Within DFT (PBEsol), the (010) face of Sb4Se3Te3 (C2/m, monoclinic) (8.3 Å thin film) is found to have an electron affinity of 4.08 eV.
The (100) face of Li2CaSiO4 (I-42m, tetragonal) (12.6 Å thin film) was studied in DFT (PBEsol), where its ionization energy equals 6.90 eV.
The (10-10) surface of SnGe3 (P-3m1) (14.4 Å film, hydrogen-capped) was studied in DFT (r2SCAN), where its distance between the film's outermost nuclei other than H equals 13.40 Å and its shortest distance between two atoms other than H equals 2.433 Å.
Within WC, SnSiC2 (P-4m2) (remark: doubtful: it includes the strain energy of another functional's geometry) is found to have an energy of mixing from SnC and SiC in the F-43m structure of 100.7 meV/atom.
Within PBE+D3(BJ), TaSnTe4 (P2/m, monoclinic) is found to have a lattice constant a of 6.279 Å, a lattice constant b of 3.768 Å, a lattice constant c of 7.429 Å, a density of 7.668 g/cm³, a mean distance to the nearest neighbour of 2.819 Å and a β of the conventional cell of 93.43 °.
The (001) face of IrSi (P2_13, cubic) (7.1 Å thin film) was studied in DFT (r2SCAN), where its work function equals 4.74 eV. In experiments on IrSi (Pnma), the work function is 5.08 eV (photoemission in UHV).
The neutral point defect Se_{S} in a sheet of Ga2SeS (relative to the pure elements, supercell of 48 atoms) was studied in AM05 (remark: doubtful: it includes the strain energy of another functional's geometry), where its defect formation energy equals 0.02 eV.
Within DFT (r2SCAN), the point defect Hf_{Zr} in ZrAg (R-3m, rhombohedral) (substituted fraction x = 1/16) is found to have a density of states within about 0.4 eV of the Fermi level of 0.915 states/eV per atom.
Within DFT (PBE), the (100) face of anti-ThCr2Si2-type La2BiO2 (6.1 Å thin film) is found to have a work function of 2.75 eV.
NiAgIn (P3m1) was studied in DFT (PBEsol), where its volume equals 15.6 Å³/atom.
Within DFT (PBEsol), the point defect Ga_{Si} (next to 1 Ge, 4 Si, 3 V and 2 W) in VW3Ge2Si6 (C2/m, monoclinic) (substituted fraction x = 1/18) is found to have a substitution energy of 0.66 eV.
The neutral point defect Vac_{S} (site 3 of 4) in Sb4S4BrI3 (Pm, monoclinic) (24 atoms per supercell) was studied in PBE+D3(BJ), where its mean outward shift of the defect site's first shell of neighbours equals -0.147 Å and its largest shift of a host atom equals 0.485 Å.
The (010) face of Ag2Ni3Sn2 (Cm, monoclinic) (10.0 Å thin film) was studied in DFT (LDA), where its density of states within about 0.2 eV of the Fermi level equals 0.668 states/eV per atom.
A (0001) film of Ru (about 8 Å thick, with Ir for the outermost Ru) was studied in vdW-DF-cx, where its theoretical band gap equals 0.00 eV.
Within DFT (PBEsol), Si3C2Ge (I-4m2, tetragonal) is found to have an energy of formation of 0.14 eV/atom.
Within BLYP, the (010) face of TaNbAsP (Pc, monoclinic) (4.8 Å thin film) (remark: doubtful: it includes the strain energy of another functional's geometry) is found to have a surface energy of 1.07 J/m2.
The (11-20) face of In2NAs (R3m, rhombohedral) (5.8 Å thin film) was studied in PW91, where its surface energy equals 0.47 J/m2.
Within DFT (r2SCAN), the (101) face of Th2Al (I4/mcm, tetragonal) (9.0 Å thin film) is found to have a work function of 3.19 eV.
Within DFT (PBEsol), the (11-20) face of RuNiGe4 (R-3m, rhombohedral) (4.1 Å thin film) is found to have a surface energy of 1.11 J/m2.
The (10-10) face of 2H-AlP (13.5 Å thin film) was studied in HSE06@PBE, where its theoretical smallest direct gap equals 2.712 eV. When bulk AlP (F-43m) is measured, the smallest direct gap is 3.6 eV (298 K).
Within DFT (PBE), gamma-MoNi3 is found to have a volume of 11.9 Å³/atom. Measurements on it find a volume of 11.90 Å³/atom (diffraction).
Within RPBE, the neutral point defect Vac_{Te} in a sheet of GaTe (36 atoms per supercell) is found to have a theoretical widest gap near the Fermi level of 0.620 eV and a theoretical gap between filled and empty levels of 0.620 eV.
The (10-10) face of wurtzite GaAs (P6_3mc, hexagonal) (13.7 Å thin film) was studied in HSE06@PBE, where its electron affinity equals 3.57 eV. Experimentally, GaAs (F-43m) has an electron affinity of 4.07 eV (300 K).
Within DFT (LDA), the neutral point defect I_{i} in NaCl-type KI (32 atoms per supercell) is found to have a net spin moment of the cell of 1 μB and a largest spin moment on one atom of 0.352 μB.